[r2SCAN+rVV10] C7H12Ag3N3O6S (P-1): band gap pressure coefficient = -71.6 meV/GPa, calculated bandgap volume deformation potential α_V = 2.05 eV, calculated direct-gap volume deformation potential a_V = 1.77 eV, bulk modulus of elasticity = 28.6 GPa
[r2SCAN+rVV10] KTaS4 (C2/c): band gap pressure coefficient = -95.7 meV/GPa, calculated bandgap volume deformation potential α_V = 1.48 eV, bulk modulus of elasticity = 15.5 GPa
[r2SCAN+U] BaCa2CoF8 (P2/m): band gap pressure coefficient = 12.4 meV/GPa, calculated bandgap volume deformation potential α_V = -0.95 eV, calculated direct-gap volume deformation potential a_V = -0.81 eV, d(log moment)/d(log volume) = 0.03, bulk modulus of elasticity = 76.6 GPa
[r²SCAN] CsReO2Cl4 (P2_1/c): band gap pressure coefficient = -53.8 meV/GPa, calculated bandgap volume deformation potential α_V = 0.46 eV, calculated direct-gap volume deformation potential a_V = 0.32 eV, bulk modulus of elasticity = 8.5 GPa
[r²SCAN] Ba3In2TeO9 (P-3m1): band gap pressure coefficient = 40.8 meV/GPa, calculated bandgap volume deformation potential α_V = -5.41 eV, calculated direct-gap volume deformation potential a_V = -5.51 eV, bulk modulus of elasticity = 133 GPa
[r²SCAN] Lu3BiO3 (C2/m): band gap pressure coefficient = 11.4 meV/GPa, calculated bandgap volume deformation potential α_V = -1.26 eV, calculated direct-gap volume deformation potential a_V = -5.59 eV, bulk modulus of elasticity = 111 GPa
[r²SCAN] NaCu2NbS4 (Ama2): band gap pressure coefficient = -80.4 meV/GPa, calculated bandgap volume deformation potential α_V = 0.87 eV, calculated direct-gap volume deformation potential a_V = 0.67 eV, bulk modulus of elasticity = 10.8 GPa
[r²SCAN] Cs2FeCuH6 (P-3m1): band gap pressure coefficient = -13.5 meV/GPa, calculated bandgap volume deformation potential α_V = 0.33 eV, calculated direct-gap volume deformation potential a_V = 0.55 eV, d(log moment)/d(log volume) = 0.29, bulk modulus of elasticity = 24.2 GPa
[r²SCAN] CaGeO3 perovskite (Pnma): band gap pressure coefficient = 57.2 meV/GPa, calculated bandgap volume deformation potential α_V = -11.4 eV, calculated direct-gap volume deformation potential a_V = -11.6 eV, bulk modulus of elasticity = 199 GPa; vs experiment: bulk modulus = 194.6 GPa (ultrasonic interferometry with synchrotron X-rays)
[r²SCAN] stannite-type Cu2FeGeS4: band gap pressure coefficient = -16.7 meV/GPa, calculated bandgap volume deformation potential α_V = 1.38 eV, calculated direct-gap volume deformation potential a_V = 1.16 eV, d(log moment)/d(log volume) = 0.16, bulk modulus of elasticity = 82.6 GPa
[r²SCAN] La2Ta2O7F2 (C2/m): band gap pressure coefficient = 10.8 meV/GPa, calculated bandgap volume deformation potential α_V = -1.30 eV, calculated direct-gap volume deformation potential a_V = -1.94 eV, bulk modulus of elasticity = 120 GPa
[r²SCAN] Mg2GaNbN4 (Pmn2_1): band gap pressure coefficient = 18.4 meV/GPa, calculated bandgap volume deformation potential α_V = -2.67 eV, calculated direct-gap volume deformation potential a_V = -2.62 eV, bulk modulus of elasticity = 145 GPa
[r2SCAN+U] MnMoF6 (P-1): band gap pressure coefficient = -71.8 meV/GPa, calculated bandgap volume deformation potential α_V = 0.92 eV, calculated direct-gap volume deformation potential a_V = 0.87 eV, d(log moment)/d(log volume) = 0.01, bulk modulus of elasticity = 12.8 GPa
[r2SCAN+rVV10] Tl3PS4 (Pnma): band gap pressure coefficient = -165 meV/GPa, calculated bandgap volume deformation potential α_V = 3.85 eV, calculated direct-gap volume deformation potential a_V = 4.09 eV, bulk modulus of elasticity = 23.3 GPa
[r²SCAN] Sr2MnZrS5 (Cmc2_1): band gap pressure coefficient = -111 meV/GPa, calculated bandgap volume deformation potential α_V = 4.70 eV, calculated direct-gap volume deformation potential a_V = 3.84 eV, d(log moment)/d(log volume) = 0.12, bulk modulus of elasticity = 42.4 GPa
[r2SCAN+rVV10] Hg3H2As2O8 (C2/c): band gap pressure coefficient = -42.8 meV/GPa, calculated bandgap volume deformation potential α_V = 1.70 eV, calculated direct-gap volume deformation potential a_V = 1.05 eV, bulk modulus of elasticity = 39.7 GPa